First-principles data

Task: estimate the HISS result for CdZn4Se5 (R3m).
Answer: calculated minimum direct energy gap 2.372 eV
In experiments on Cd0.2Zn0.8Se (alloy, zincblende, F-43m), the band gap is 2.37 eV (film, 300 K, spectroscopic ellipsometry).

Task: estimate the RS-DDH result for pyrite-type GeN2 (No. 205) (+0.5% biaxial strain in the (001) plane).
Answer: calculated minimum direct energy gap 4.213 eV

Task: estimate the rVV10 result for B4P3N (No. 44) (+3% biaxial strain in the (010) plane, other dimensions held).
Answer: calculated minimum direct energy gap 0.702 eV

Task: estimate the Hartree-Fock result for TiGeO4 (No. 119) (-3% biaxial strain in the (001) plane, other dimensions held).
Answer: calculated minimum direct energy gap 14.15 eV

Q: What does r2SCAN give for ZnIn2GeN4 (No. 121)?
A: The calculated minimum direct energy gap is 0.773 eV.

Q: What does HSE06 give for the barium gold aluminum oxide Ba2AuAlO4 (No. 123)?
A: The calculated minimum direct energy gap is 3.176 eV and the median optical transition energy E_med is 9.050 eV.

Task: estimate the HSE06 result for the yttrium scandium indium nitride YScInN3 (No. 44) (-1.5% biaxial strain in the (001) plane).
Answer: calculated minimum direct energy gap 2.588 eV

Q: What does MN12-SX give for KBa2BiO5 (Immm) (-1% biaxial strain in the (010) plane)?
A: The calculated minimum direct energy gap is 3.159 eV.

Q: What does HSE06 give for beryllium acetylide (No. 136)?
A: The calculated minimum direct energy gap is 2.968 eV.

Q: What does HSE06+D3(BJ) give for the bismuth aluminum sulfide Bi3AlS6 (No. 160) (on the lattice of Bi3AlSe6)?
A: The calculated minimum direct energy gap is 1.698 eV.

Task: estimate the r2SCAN result for ordered AuAlSe0.5S1.5 (No. 8) (on the lattice of Au2Ga2SeS3).
Answer: calculated minimum direct energy gap 2.569 eV

Task: estimate the HSE06 result for InAl2PAs2 (I-4m2).
Answer: calculated minimum direct energy gap 2.030 eV

Q: What does SCAN+rVV10 give for TeBr3 (No. 8)?
A: The calculated minimum direct energy gap is 2.268 eV.

Q: What does HSE06 give for the rubidium gallium hydride RbGaH4 (No. 216)?
A: The calculated minimum direct energy gap is 6.102 eV.

Q: What does HSE06 give for ordered Sc0.5Al0.5N (No. 156) (+2% biaxial strain in the (11-20) plane)?
A: The calculated minimum direct energy gap is 4.362 eV.

Task: estimate the DD-RSH-CAM+SOC result for MgCd2SSe2 (No. 71).
Answer: calculated minimum direct energy gap 1.568 eV

Task: estimate the HSE06 result for Ba2Ag2SeTeF2 (No. 99) (+3% biaxial strain in the (100) plane, other dimensions held).
Answer: calculated minimum direct energy gap 1.935 eV, energy difference ΔE with respect to the unstrained lattice 13.29 meV per atom and avg. in-plane stress (+ = tension) 2.763 GPa

Q: What does HSE06 give for B1 lead selenide (-2.4% uniaxial strain along [111])?
A: The calculated minimum direct energy gap is 0.737 eV, the energy difference ΔE with respect to the unstrained lattice is 2.640 meV per atom and the σ (uniaxial, tension positive) is -1.171 GPa.
In the lab, unstrained PbSe (rocksalt, Fm-3m) shows a smallest direct gap of 0.29 eV (300 K).

Task: estimate the HSE06 result for the sodium silver chloride Na2AgCl3 (No. 71) (+1% biaxial strain in the (001) plane).
Answer: calculated minimum direct energy gap 4.477 eV, energy difference ΔE with respect to the unstrained lattice 0.660 meV per atom and avg. in-plane stress (+ = tension) 0.469 GPa

Q: What does PBEsol give for AuCuSc2O4 (P-6m2) (at 4 GPa)?
A: The calculated minimum direct energy gap is 1.971 eV.

Q: What does HSE06 give for MgGaAlO4 (R3m)?
A: The calculated minimum direct energy gap is 4.851 eV.

Q: What does r2SCANh give for the hafnium platinum silicide HfPtSi (No. 216)?
A: The calculated minimum direct energy gap is 2.994 eV.

Task: estimate the HSE06 result for ordered MgS0.5Te0.5 (No. 156) (+2.25% biaxial strain in the (0001) plane, other dimensions held).
Answer: calculated minimum direct energy gap 2.363 eV, energy difference ΔE with respect to the unstrained lattice 8.910 meV per atom and avg. in-plane stress (+ = tension) 2.174 GPa

Task: estimate the r2SCAN result for the cadmium yttrium bismuth oxide Cd2YBiO6 (No. 146).
Answer: calculated minimum direct energy gap 1.623 eV

Q: What does MGGAC give for the beryllium magnesium selenide BeMg4Se5 (No. 82) (on the lattice of BeCd4Se5)?
A: The calculated minimum direct energy gap is 4.045 eV.

Task: estimate the LDA result for AlB4N5 (No. 119) (-2.25% biaxial strain in the (001) plane, other dimensions held).
Answer: calculated minimum direct energy gap 3.773 eV

Q: What does HSEsol give for intermetallic LiTiPtTl (No. 216)?
A: The calculated minimum direct energy gap is 1.833 eV.

Q: What does PBEsol give for In3Al5P6As2 (R3m) (on the lattice of In3Al5P6Sb2)?
A: The calculated minimum direct energy gap is 0.655 eV.

Task: estimate the HSE06 result for ordered MgSnP1.5As0.5 (No. 5) (+2.25% biaxial strain in the (001) plane).
Answer: calculated minimum direct energy gap 1.663 eV, energy difference ΔE with respect to the unstrained lattice 7.918 meV per atom and avg. in-plane stress (+ = tension) 2.177 GPa

Task: estimate the HSE06 result for silver tetraiodozincate (No. 111).
Answer: calculated minimum direct energy gap 3.074 eV

Task: estimate the HSE06+D3 result for In2TeS4 (No. 12).
Answer: calculated minimum direct energy gap 1.970 eV

Q: What does PBE0 give for Sr2H4SeS3 (Cm) (-3% uniaxial strain along [001], other dimensions held)?
A: The calculated minimum direct energy gap is 5.207 eV.